1. rock-salt CeP: PBE atomic volume 24.5 Å³ per atom [lab value: volume = 25.63 Å³/atom (diffraction)]
2. Zn₃RbAs₃ (space group Pm3̄n, cubic): r2SCAN+rVV10 atomic volume 23.7 Å³ per atom
3. Cs4AsI (space group Pmc21): r2SCAN+rVV10 atomic volume 48.8 Å³ per atom
4. InPaF6 (space group I4): r²SCAN atomic volume 17.5 Å³ per atom
5. Mn₂LiAsO₆ (space group P1, triclinic): r2SCAN+U atomic volume 10.0 Å³ per atom
6. Sn₃GaNb₃Zr₂ (space group P6₃/mcm, hexagonal): PBE atomic volume 19.9 Å³ per atom
7. NaCdF3 (space group R3c): r²SCAN atomic volume 14.2 Å³ per atom
8. Ta₃Li₅S₁₀ (space group Cm, monoclinic), no spin: r²SCAN atomic volume 18.7 Å³ per atom